Benchmark for CoTe6O13 (R-3)

### Volume
| source | value | notes |
|---|---|---|
| r2SCAN+U | 14.39 Å³/atom | calculated |
| measured | 14.15 Å³/atom | 298 K, diffraction |

### Formation energy
| source | value | notes |
|---|---|---|
| r2SCAN+U | -1.181 eV/atom | calculated |
| measured | -2213 kJ/mol, or -1.147 eV per atom | formation enthalpy, at 298 K, by acid-solution calorimetry |